Simulation summary

According to DD-r2SCANH, MgZnCd2Te4 (Cm) (-3% biaxial strain in the (010) plane) has a theoretical direct gap Eg,dir of 2.233 eV.
According to r²SCAN, InGa2AlAs4 (Pmm2) (on the lattice of InGa2AlP4) has a theoretical direct gap Eg,dir of 1.545 eV.
According to HSE06+D3(BJ), WMo₃Se₈ (P-6m2) has a theoretical direct gap Eg,dir of 1.901 eV.
According to sX-LDA, Na₂PdH₆ (Fm-3m) has a theoretical direct gap Eg,dir of 3.946 eV.
At the HSE level, Cd₂MgS₂Se (Imm2) shows a theoretical direct gap Eg,dir of 2.591 eV.
According to HSE, CdHgSeTe (R3m) (+3% biaxial strain in the (0001) plane, other dimensions held) has a theoretical direct gap Eg,dir of 0.182 eV, an energy difference ΔE with respect to the unstrained lattice of 17.43 meV per atom and a mean in-plane stress (negative in compression) of 2.693 GPa.
According to HISS, CdBe6S7 (R3m) has a theoretical direct gap Eg,dir of 3.352 eV and a hole effective mass mh* harmonically averaged over directions of 0.695 m₀.
According to HSE, ScInAl₂N₄ (R-3m) ((0001) in-plane biaxial strain of -3.6%, no out-of-plane cell relaxation) has a theoretical direct gap Eg,dir of 3.392 eV.
According to HSE, Mg3Zn3S2Te3Se (Cm) (+2% uniaxial strain along [010], other dimensions held) has a theoretical direct gap Eg,dir of 2.465 eV.
At the HSE level, Cd2Zn2STe2Se (Pm) shows a theoretical direct gap Eg,dir of 1.042 eV.
According to DD-r2SCANH, CsLiHgSe₂ (I-4m2) has a theoretical direct gap Eg,dir of 2.081 eV.
According to HSE06+D3(BJ), SbSeI (P63mc) has a theoretical direct gap Eg,dir of 1.599 eV and a hole effective mass mh* harmonically averaged over directions of 0.698 m₀.
At the r2SCANh level, Cd₄ZnS₄Te (Imm2) shows a theoretical direct gap Eg,dir of 1.498 eV.
According to LDA, CdAl₂Se₄ (I-42m) has a theoretical direct gap Eg,dir of 1.733 eV. When CdAl2Se4 (I-4) is measured, the band gap is 3.07 eV (single crystal, 85 K, transmittance and reflectance).
At the rVV10 level, SnWMoS₆ (Cm) (under uniaxial strain of -1% in the [010] direction) shows a theoretical direct gap Eg,dir of 0.302 eV.
According to DD-r2SCANH, KAlSeTe (I212121) has a theoretical direct gap Eg,dir of 4.157 eV.